DFT results

AgCo3 (P-6m2), in the unit cell of Co3Pd
functional: DFT (LDA)
density of states within about 0.2 eV of the Fermi level: 0.911 states/eV per atom
mean Fermi velocity: 2.978 10⁵ m/s
spin polarisation near the Fermi level: -55.29 %
largest spin moment on one atom: 1.503 μB

AlBi2FeO6 (R3), (11-20) biaxial strain, ε = +1.6%
functional: revTPSS
remark: doubtful
hole mass (harmonic mean over directions): 2.279 m_e

lanthanum aluminium oxide (Imma), (001) biaxial strain, ε = +1.2%
functional: DFT (r2SCAN)
lattice constant a: 5.420 Å
lattice constant b: 7.656 Å
lattice constant c: 5.337 Å
density: 6.415 g/cm³
mean distance to the nearest neighbour: 2.026 Å
shortest distance from O to its first shell of neighbours: 1.908 Å
experiment: unstrained LaAlO3 (pseudocubic perovskite, R-3c): density 6.51 g/cm³ (single crystal, 298 K)

LaZn (Pm-3m)
functional: DFT (PBEsol)
bulk modulus: 53 GPa

RuRhAl2 (P4/mmm)
functional: MACE-MPA-0 (machine-learned potential)
volume: 14 Å³ per atom

lead(II) zirconate (Amm2), (010) biaxial strain, ε = +1.6%
functional: DFT (PBEsol)
volume: 15 Å³ per atom
experiment: unstrained PbZrO3 (Amm2): volume 14.36 Å³/atom (diffraction)

W2TiVO8 (Cmm2)
functional: PET-OMAD-S (machine-learned potential)
shear modulus (Hill average): 115.0 GPa
Young's modulus (Hill average): 299.6 GPa
Poisson's ratio (Hill average): 0.302
longitudinal speed of sound in a polycrystal: 7.209 km/s
transverse speed of sound in a polycrystal: 3.837 km/s
elastic Debye temperature: 582.3 K

scandium orthoaluminate (R32), -1.2% axial strain in the [0001] direction
functional: DFT (PBE)
remark: doubtful
hole mass (harmonic mean over directions): 1.176 m_e

PbSi (Pm-3m)
functional: DFT (r2SCAN)
density of states within about 0.2 eV of the Fermi level: 0.583 states/eV per atom
mean Fermi velocity: 12.55 10⁵ m/s

CaO6PbTiZr (Amm2)
functional: DFT (LDA)
remark: doubtful
mean electron effective mass: 0.86 electron masses

MoN4Nb2Ti (P3m1), (11-20) biaxial strain, ε = +0.5%
functional: DFT (r2SCAN)
density of states within about 0.2 eV of the Fermi level: 0.368 states/eV per atom
energy relative to the unstrained cell: 0.983 meV/atom
mean in-plane stress, positive in tension: 3.317 GPa

ordered Sn0.375Si0.625 (R3m)
functional: PET-OMAD-S (machine-learned potential)
elastic constant C44: 24.85 GPa

zinc-blende GaP (F-43m)
functional: GW (G0W0 from PBE)
calculated smallest direct gap: 2.797 eV
experiment: smallest direct gap 2.78 eV (E0 end point of the alloy series)

AsCe2N (P3m1)
functional: DFT (PBEsol)
formation energy: -0.9 eV per atom

tungsten monocarbide (P63mc), (0001) biaxial strain, ε = +2.4%
functional: DFT (LDA)
density of states within about 0.2 eV of the Fermi level: 0.449 states/eV per atom
energy relative to the unstrained cell: 25.01 meV/atom
mean in-plane stress, positive in tension: 14.52 GPa

AuPd2 (Immm)
functional: DFT (r2SCAN)
volume: 16 Å³ per atom